Computed values

tiemannite (HgSe), +2% biaxial strain in the (110) plane by SCAN => volume 29.7 Å³/atom; vs experiment: unstrained HgSe (F-43m): volume = 27.98 Å³/atom (diffraction)
cubic MgPd₂Ga [Fm3̄m, no. 225] by r2SCAN => N(E) within ~0.2 eV of E_F 0.376 states/eV per atom, average electron speed at the Fermi level 9.075 10⁵ m/s, shear modulus (VRH average) 32.68 GPa, Young's modulus (Voigt–Reuss–Hill average) 90.83 GPa, c11 149.3 GPa, c12 131.4 GPa
monoclinic BaSr₃Mg₂As₄ [Cm, no. 8], +1.5% uniaxial strain along [001] by r2SCAN => volume 30.1 Å³/atom
tetragonal AlBAs₂ [P4̄m2, no. 115] by AM05 => volume 18.0 Å³/atom
monoclinic Sr₂PbSiCl₂ [C2/c, no. 15] by r2SCAN => avg. distance from Sr to its 6 NNs 3.077 Å, avg. distance from Pb to its 6 NNs 3.414 Å
hexagonal CaAuBi [P6₃mc, no. 186] by HSE06 (remark: doubtful: it includes the strain energy of another functional's geometry) => formation energy per atom -0.73 eV per atom
SiGe7 [R3] by TPSS (remark: doubtful: it includes the strain energy of another functional's geometry) => formation energy per atom 0.13 eV per atom
tetragonal Mg₃ScAg₄ [P4/mmm, no. 123] by r2SCAN => room-temperature resistivity 11.0 uOhm cm